1. As2Sb2Te2Se (P2_1/m, #11): rVV10 calculated band gap 0.00 eV
2. SbS2 (C2/m, #12): HISS calculated band gap 2.10 eV
3. YbAu2Si2 (I4/mmm, #139), (100) surface, 6.4 Å thick: HSE06 calculated band gap 0.00 eV
4. RhIn2 (Fm-3m, #225), (111) surface, 10.9 Å thick: HISS calculated band gap 0.00 eV
5. Mg5S4Se (I4/mmm, #139), (100) surface, 7.4 Å thick: HSE06 calculated band gap 2.08 eV
6. Hf3ZrNi4Ga2Bi2 (C2, #5): PBEsol calculated band gap 0.39 eV
7. Pb3ZnSTe3 (Amm2, #38): LDA calculated band gap 0.49 eV
8. ZrTaC, (110)-oriented film, roughly 9 angstroms thick, using the ordered phase's crystallographic axes: PBEsol calculated band gap 0.00 eV
9. HfAu4Ga (Cmmm, #65), (100) surface, 4.9 Å thick: HSE06 calculated band gap 0.00 eV
10. TiCo2NiSi2 (Pmn2_1, #31), (100) surface, 5.4 Å thick: PBEsol calculated band gap 0.00 eV
11. BaMg2Ag2Ga2 (R-3m, #166), (10-11) surface, 11.6 Å thick: PBEsol calculated band gap 0.00 eV
12. CaMg2PAs (P3m1, #156): LDA calculated band gap 1.30 eV
13. MgRuGa (Amm2, #38): PBEsol calculated band gap 0.00 eV
14. CsFeGaF6 (P312, #149), (11-20) surface, 8.1 Å thick: HSE06 calculated band gap 3.57 eV
15. Ca2CdAs2 (Cmc2_1, #36), (010) surface, 16.2 Å thick: HSEsol calculated band gap 1.20 eV; vs lab value: bulk Ca2CdAs2 (Cmc21): band gap 1.0 eV (UV/vis absorption)
16. VMn2Co (Fm-3m, #225): PBEsol+DMFT calculated band gap 0.00 eV
17. Hf3Zn2In (P4/mmm, #123): HSEsol calculated band gap 0.00 eV
18. ZrPd2Zn2 (P4/mbm, #127): BEEF-vdW calculated band gap 0.00 eV
19. Hf2NiGe2 (C2/m, #12), (010) surface, 5.9 Å thick: HSE06 calculated band gap 0.00 eV
20. Zr10Cu4InGa (Cmmm, #65): PBEsol calculated band gap 0.00 eV
21. In4AlP2Sb3 (C2, #5), (100) surface, 9.7 Å thick: HSE06 calculated band gap 1.38 eV
22. Y2Ge3N4O3, (100)-oriented film, roughly 8 angstroms thick, using the ordered phase's crystallographic axes, outermost nitrogen atoms replaced by arsenic: PBEsol calculated band gap 0.48 eV
23. LaY4 (R-3m): PBEsol calculated band gap 0.00 eV
24. MgCdZnSeS2 (C2): SOGGA11-X calculated band gap 4.60 eV
25. Ta2W9Mo, (10-10)-oriented film, thickness ≈ 8 Å, indexed as {211} in the underlying cubic cell, Nb substituted for the outermost W: HSE06 calculated band gap 0.00 eV
26. LaNi4Zn2 (I4/mmm, #139): HSE03 calculated band gap 0.00 eV
27. YScIn2N4 (I-4m2, #119), (100) surface, 7.1 Å thick: vdW-DF3-opt1 calculated band gap 0.69 eV
28. V3N2 (R-3c, #167), (0001) surface, 4.7 Å thick: r²SCAN calculated band gap 0.00 eV
29. TaO2I (Cmcm, #63), nanosheet, 1L nanosheet: SCAN calculated band gap 0.97 eV
30. VPd (Pnma, #62), (100) surface, 9.2 Å thick: HSE06 calculated band gap 0.00 eV
31. Sb4SeTe5 (Imm2, #44), (100) surface, 6.5 Å thick: SCAN+rVV10 calculated band gap 0.00 eV
32. LiSb3O4Cl2 (Amm2, #38), (110) surface, 3.7 Å thick: HISS calculated band gap 4.36 eV